* aluminum nitride (AlN) [#216], Si replacing N, sublattice concentration 1/27: GGA-PBE length of lattice vector a 4.453 Å, average distance from the dopant site to its 4 nearest neighbors 2.233 Å, lattice volume change on a per-atom basis 3.409 %
* Heusler SnNi2Mn [#225], (110) surface, 8.4 Å thick layer: GGA-PBEsol average nearest-neighbour interatomic distance 2.503 Å, film thickness t from the outermost nuclear positions 6.931 Å, closest atom–atom distance 2.453 Å
* gallium aluminum nitride (GaAl3N4) [#156], neutral N self-interstitial, +3% biaxial strain in the (0001) plane, 32-atom supercell: r2SCANh calculated widest gap in the density of states around E_F 1.887 eV, calculated ε(lowest unoccupied) − ε(highest occupied) 0.000 eV, cell spin magnetic moment 1 μB, largest atomic spin magnetic moment 0.348 μB; vs experiment: Al0.75Ga0.25N (alloy, wurtzite, P63mc): band gap 5.25 eV (film, 300 K, deep-UV photoluminescence)
* Li2ClI [#166], (11-20) surface, 10.0 Å thick layer: PET-OMat-S (machine-learned potential) surface energy 0.1 J/m2
* zinc-blende SiGe [#216], P replacing Ge, sublattice concentration 1/16: revPBE (remark: doubtful: it includes the strain energy of another functional's geometry) energy of substitution 0.6 eV
* SnPbSSe [#160], (11-20) surface, 4.2 Å thick layer: GGA-PBEsol surface energy 0.2 J/m2
* sodium lithium gallium arsenide (Na2LiGaAs2) [#64], (110) surface, 4.6 Å thick layer: GGA-PBE average nearest-neighbour interatomic distance 2.620 Å, film thickness t from the outermost nuclear positions 3.483 Å, closest atom–atom distance 2.375 Å
* Ti2ZrNbO8 [C222]: GGA-PBE ρ 4.384 g/cm^3, average nearest-neighbour interatomic distance 1.995 Å, length of lattice vector a 5.550 Å, unit-cell edge length b 10.03 Å, length of lattice vector c 5.548 Å, mean interatomic distance between titanium and its 6 nearest neighbouring atoms 2.011 Å
* titanium silicide (TiSi) [#65], (100) surface, 7.2 Å thick layer: GGA-PBEsol D(E) averaged from about 0.2 eV below to about 0.2 eV above E_F 0.692 states/eV per atom
* strontium gold selenide (SrAu2Se4) [#88]: DFT-LDA length of lattice vector a 7.385 Å, length of lattice vector c 12.52 Å
* C1b PtMnSb, (110) surface, 6.6 Å thick layer: GGA-PBE average nearest-neighbour interatomic distance 2.638 Å, film thickness t from the outermost nuclear positions 4.771 Å, closest atom–atom distance 2.553 Å
* rubidium carbide (RbC8) [#191]: GGA-PBE length of lattice vector a 4.971 Å, length of lattice vector c 5.794 Å
* zirconium tin sulfide (ZrSn2S6) [#12], 2D sheet, 1L: PBE+D3(BJ) ionization energy 6.6 eV
* palladium silicide (Pd2Si) [#157], Bi replacing Si (site 2 of 2), sublattice concentration 1/9: r2SCAN meta-GGA D(E) averaged from about 0.4 eV below to about 0.4 eV above E_F 0.182 states/eV per atom
* NiN2O6 [#205], P replacing N, sublattice concentration 1/8: GGA-PBE length of lattice vector a 7.590 Å, average distance from the dopant site to its 3 nearest neighbors 1.486 Å, lattice volume change on a per-atom basis 3.590 %
* CuPt-ordered AlGaAs2 [#160], (11-20) surface, 8.1 Å thick layer: WC (remark: doubtful: it includes the strain energy of another functional's geometry) surface energy 0.8 J/m2